DFT results

HSE06 hybrid DFT predicts that BaZnO2 (P3121) has a volume of 16.8 Å³/atom. In experiments on it, the volume is 17.00 Å³/atom (diffraction).